Gd3CoNi (C2/m): calculated and measured properties

Net moment: calculated: PBE+U 4.437 μB/atom; r2SCAN meta-GGA 4.472 μB/atom | lab: 4.42 μB/atom (in a field of 70 kOe, at 5 K, by magnetisation measurements, on a polycrystal)
Volume: calculated: PBE+U 23.2 Å³/atom; r2SCAN meta-GGA 23.28 Å³/atom | lab: 23.03 Å³/atom (296 K, diffraction)